First-principles data

## In₃Ga₂AsSb₄ (Imm2, no. 44)
r2SCAN+D4 results
E_f: -0.23 eV per atom

## Sr2Cu2ScAlN2 (Imma)
SOGGA11 results
remark: doubtful: it includes the strain energy of another functional's geometry
E_f: -0.34 eV per atom

## Ga6S6Te2Se (C2/m)
rev-vdW-DF2 results
E_f: -0.48 eV per atom

## ZnSnAsSb (I2₁2₁2₁, no. 24)
DFT-HSE06 results
remark: doubtful: it includes the strain energy of another functional's geometry
E_f: -0.17 eV per atom

## Pb₅SnSeS₅ (Pm, no. 6)
r2SCAN-L results
remark: doubtful: it includes the strain energy of another functional's geometry
E_f: -0.65 eV per atom

## CaPd₂SiP (I4mm, no. 107)
DFT-HSE06 results
remark: doubtful: it includes the strain energy of another functional's geometry
E_f: -0.96 eV per atom

## LaYSc₂O₆ (Pmn2₁, no. 31)
DFT-PBEsol results
E_f: -3.61 eV per atom

## SrPb4Se5 (Immm)
DFT-PBEsol results
E_f: -0.84 eV per atom

## MgH₂OCl₂ (Pnma, no. 62)
DFT-r2SCAN results
E_f: -1.65 eV per atom
expt.: formation enthalpy = -967.4 kJ/mol, or -1.671 eV/atom (298.15 K, solution calorimetry)

## Ag2Al6AsP3Te4 (Fmm2)
DFT (LDA) results
remark: doubtful: it includes the strain energy of another functional's geometry
E_f: -0.40 eV per atom

## GeSb2SeTe3 (Pm), sheet, 1 layer
r2SCAN+rVV10 results
E_f: -0.08 eV per atom

## Fr₂RbSb (P6₃/mmc, no. 194)
mBEEF results
remark: doubtful: it includes the strain energy of another functional's geometry
E_f: -0.40 eV per atom

## BaMg2Bi2 (I4/mmm)
revTPSS results
remark: doubtful: it includes the strain energy of another functional's geometry
E_f: -0.64 eV per atom

## strontium zirconium selenide (SrZrSe₃) (Pnma, no. 62)
vdW-DF-cx results
remark: doubtful: it includes the strain energy of another functional's geometry
E_f: -1.78 eV per atom

## Rb₃K₂CuAs₂ (R3̄m, no. 166)
GAM results
E_f: -0.13 eV per atom

## GaAlNAs (Pmn2₁, no. 31)
PBEsol+D3(BJ) results
remark: doubtful: it includes the strain energy of another functional's geometry
E_f: -0.59 eV per atom